First-principles data

formula  space group  case  method  remark  result  lab value
fct CoPt  -  spins ferromagnetic  LDA  -  near-Fermi-level density of states (DOS, window half-width ≈ 0.4 eV) 1.273 states/eV per atom; degree of spin polarisation around EF -46.35 %; largest local magnetic moment (spin contribution) 1.780 μ_B  CoPt (P4/mmm): ordered moment 1.7 μB (for Co, on a powder)
AuFeOTe  Cmme  -2.25% biaxial strain in the (001) plane  PBE  doubtful: the average over energy may be far from the value at the Fermi level itself, and can even change the other way  near-Fermi-level density of states (DOS, window half-width ≈ 0.4 eV) 0.726 states/eV per atom  -
hafnium vanadium titanium silicide (HfV2TiSi8)  Cm  +1% biaxial strain in the (001) plane  PBEsol  -  near-Fermi-level density of states (DOS, window half-width ≈ 0.4 eV) 0.482 states/eV per atom; total energy per atom referenced to zero strain 1.975 meV per atom; mean biaxial stress (tension positive) 2.279 GPa  -
Nb2Ti6Si7Ge  Pmmm  at 2 GPa  r2SCAN  -  near-Fermi-level density of states (DOS, window half-width ≈ 0.4 eV) 0.545 states/eV per atom  -
cadmium tin magnesium oxide (Cd3Sn2MgO6)  P4mm  -  vdW-DF-cx  doubtful: the average over energy may be far from the value at the Fermi level itself, and can even change the other way  near-Fermi-level density of states (DOS, window half-width ≈ 0.4 eV) 0.078 states/eV per atom  -
A7 Sb  -  -  PBEsol+D3(BJ)  doubtful  near-Fermi-level density of states (DOS, window half-width ≈ 0.4 eV) 0.226 states/eV per atom; relative energy E_rel (reference: Pm-3m structure) -34.10 meV per atom  -
InBi intermetallic  P4/nmm  -  PBE+D3(BJ)  -  near-Fermi-level density of states (DOS, window half-width ≈ 0.4 eV) 0.342 states/eV per atom  -
HfZrSe3Te  P21/m  -  PBE+D3(BJ)  -  near-Fermi-level density of states (DOS, window half-width ≈ 0.4 eV) 0.201 states/eV per atom  -